Simulation summary

Crystal & Space group & Theory & Result & experiment \\
\hline
CaCu5-type Cu5Y & - & r²SCAN & ρa(300 K) 12 micro-ohm cm; c-axis resistivity at room temperature 5.5 micro-ohm cm & - \\
Cu2Sc & #139 & r²SCAN & ρa(300 K) 12 micro-ohm cm; c-axis resistivity at room temperature 15 micro-ohm cm & - \\
CaGe & #63 & r²SCAN & ρa(300 K) 34 micro-ohm cm; b-axis resistivity at room temperature 72 micro-ohm cm; c-axis resistivity at room temperature 25 micro-ohm cm & - \\
NiPY & #194 & r²SCAN & ρa(300 K) 24 micro-ohm cm; c-axis resistivity at room temperature 40 micro-ohm cm & - \\
CaPt2Sc & #123 & r²SCAN & ρa(300 K) 7.2 micro-ohm cm; c-axis resistivity at room temperature 7.4 micro-ohm cm & - \\
1T-SiTe2 & - & PBEsol + SOC & ρa(300 K) 48 micro-ohm cm; c-axis resistivity at room temperature 190 micro-ohm cm & - \\
LaIr3B2 & P6/mmm & PBEsol + SOC & ρa(300 K) 76 micro-ohm cm; c-axis resistivity at room temperature 27 micro-ohm cm & - \\
beta-NTa2 & - & PBEsol + SOC & ρa(300 K) 40 micro-ohm cm; c-axis resistivity at room temperature 19 micro-ohm cm & NTa2 (phase not stated): resistivity = 263 μΩ cm (293 K) \\
Ge2Pd2Th & #139 & r²SCAN & ρa(300 K) 32 micro-ohm cm; c-axis resistivity at room temperature 14 micro-ohm cm & - \\
LaPdPb & P-62m & PBEsol + SOC & ρa(300 K) 62 micro-ohm cm; c-axis resistivity at room temperature 36 micro-ohm cm & - \\
CaCu5-type NdPt5 & - & r²SCAN & ρa(300 K) 30 micro-ohm cm; c-axis resistivity at room temperature 15 micro-ohm cm & - \\
Ge2LaLi & #62 & r²SCAN & ρa(300 K) 120 micro-ohm cm; b-axis resistivity at room temperature 48 micro-ohm cm; c-axis resistivity at room temperature 150 micro-ohm cm & - \\
FeNi3 & #59 & PBEsol & ρa(300 K) 3.3 micro-ohm cm; b-axis resistivity at room temperature 2.5 micro-ohm cm; c-axis resistivity at room temperature 2.5 micro-ohm cm & - \\
In6LaY5 & #71 & r²SCAN & ρa(300 K) 34 micro-ohm cm; b-axis resistivity at room temperature 43 micro-ohm cm; c-axis resistivity at room temperature 39 micro-ohm cm & - \\
B2Mn3 & #127 & PBEsol & ρa(300 K) 36 micro-ohm cm; c-axis resistivity at room temperature 85 micro-ohm cm & - \\
MnCuSb & F-43m & PBEsol & ρa(300 K) 72 micro-ohm cm; c-axis resistivity at room temperature 53 micro-ohm cm & - \\
C2CoHo & #38 & r²SCAN & ρa(300 K) 44 micro-ohm cm; b-axis resistivity at room temperature 70 micro-ohm cm; c-axis resistivity at room temperature 56 micro-ohm cm & - \\
GeSn3 & #115 & PBEsol + SOC & ρa(300 K) 22 micro-ohm cm; c-axis resistivity at room temperature 25 micro-ohm cm & - \\
FeNiPt4 & #65 & PBEsol & ρa(300 K) 4.1 micro-ohm cm; b-axis resistivity at room temperature 5.7 micro-ohm cm; c-axis resistivity at room temperature 4.7 micro-ohm cm & - \\
GaPY2 & #63 & r²SCAN & ρa(300 K) 27 micro-ohm cm; b-axis resistivity at room temperature 240 micro-ohm cm; c-axis resistivity at room temperature 28 micro-ohm cm & - \\
YRhSn & P-62m & PBEsol + SOC & ρa(300 K) 81 micro-ohm cm; c-axis resistivity at room temperature 45 micro-ohm cm & - \\
CoNi2 & Immm & PBEsol & ρa(300 K) 1.7 micro-ohm cm; b-axis resistivity at room temperature 1.9 micro-ohm cm; c-axis resistivity at room temperature 1.9 micro-ohm cm & - \\
A-site-ordered perovskite BaCo2LaO6 & - & PBEsol & ρa(300 K) 44 micro-ohm cm; c-axis resistivity at room temperature 32 micro-ohm cm & - \\
Ge3Hf5 & #193 & PBEsol + SOC & ρa(300 K) 56 micro-ohm cm; c-axis resistivity at room temperature 24 micro-ohm cm & resistivity = 127.7 μΩ cm, resistivity = 190 μΩ cm (polycrystal, 293 K, four-probe) \\
Ni5Pt3 & #123 & PBEsol & ρa(300 K) 3.9 micro-ohm cm; c-axis resistivity at room temperature 5.3 micro-ohm cm & - \\
Hf2N & P-3m1 & r²SCAN & ρa(300 K) 42 micro-ohm cm; c-axis resistivity at room temperature 37 micro-ohm cm & - \\
SrZn11 & #141 & r²SCAN & ρa(300 K) 15 micro-ohm cm; c-axis resistivity at room temperature 18 micro-ohm cm & - \\
CuGeSc & #189 & r²SCAN & ρa(300 K) 62 micro-ohm cm; c-axis resistivity at room temperature 22 micro-ohm cm & - \\
CaPRu2Si & #107 & r²SCAN & ρa(300 K) 29 micro-ohm cm; c-axis resistivity at room temperature 24 micro-ohm cm & - \\
IrNiZn2 & #123 & r²SCAN & ρa(300 K) 4.3 micro-ohm cm; c-axis resistivity at room temperature 5.9 micro-ohm cm & - \\
MgIr2 & P63/mmc & r²SCAN & ρa(300 K) 35 micro-ohm cm; c-axis resistivity at room temperature 41 micro-ohm cm & - \\
FeCo2Ge2 & Pmma & PBEsol & ρa(300 K) 67 micro-ohm cm; b-axis resistivity at room temperature 13 micro-ohm cm; c-axis resistivity at room temperature 90 micro-ohm cm & - \\